Calculated properties

1. tetragonal BaPdF4 (I4/mcm, tetragonal): PBE V/N 18 Å^3/atom
2. Hf2SnS6 (P-3m1): PBE+D3(BJ) V/N 22 Å^3/atom
3. monoclinic Ni4SiGe3 (Pm, monoclinic): SevenNet-l3i5 (machine-learned potential) V/N 13 Å^3/atom
4. monoclinic Sc5GaN6 (C2/m, monoclinic): PBEsol V/N 11 Å^3/atom
5. trigonal In3Al3P2Sb4 (P3m1, trigonal), at 2 gigapascals: PBEsol V/N 28 Å^3/atom
6. cubic Na2TiCl6 (Fm-3m, cubic): PBEsol V/N 24 Å^3/atom
7. orthorhombic CuO (Cmce, orthorhombic), ε_biax = -1.2% in the (001) plane: r2SCAN+rVV10 V/N 10 Å^3/atom [observed: unstrained CuO (C2/c): volume = 10.13 Å³/atom (diffraction)]
8. trigonal TaNb2N3 (P3m1, trigonal): PBEsol V/N 13 Å^3/atom